## Cd3GeI8 [R-3m], biaxially strained by -0.5% in the (0001) plane
HISS results
computed minimum direct energy gap: 3.478 eV

## HgZn5S6 [P3m1]
PBE0 results
computed minimum direct energy gap: 2.695 eV

## Cd2ZnSe3 [I-4m2], under 1.5 GPa
r2SCAN0 results
computed minimum direct energy gap: 2.678 eV
experimental value: Cd2ZnSe3 (alloy, P63mc) at ambient pressure: band gap 1.99 eV (295 K, photoluminescence)

## InSbS3 [C2/m]
HSE06+D3(BJ) results
computed minimum direct energy gap: 1.909 eV
reciprocal of the direction-averaged inverse hole effective mass: 0.681 m_e

## ordered Mg0.25Cd0.25Zn0.5Se [P-42m]
hybrid DFT (HSE06) results
computed minimum direct energy gap: 2.373 eV

## Mg2ZnO3 [Immm], under 4 GPa
DD-RSH-CAM results
computed minimum direct energy gap: 7.066 eV

## Cs3RbNa2As2 [P3m1], on the lattice of Cs3RbNa2P2
B3PW91 results
computed minimum direct energy gap: 1.310 eV

## LiF [Fm-3m], -0.8% biaxial strain in the (110) plane
v2-sregTM results
computed minimum direct energy gap: 9.463 eV
experimental value: unstrained LiF (Fm-3m): band gap 13.6 eV (direct)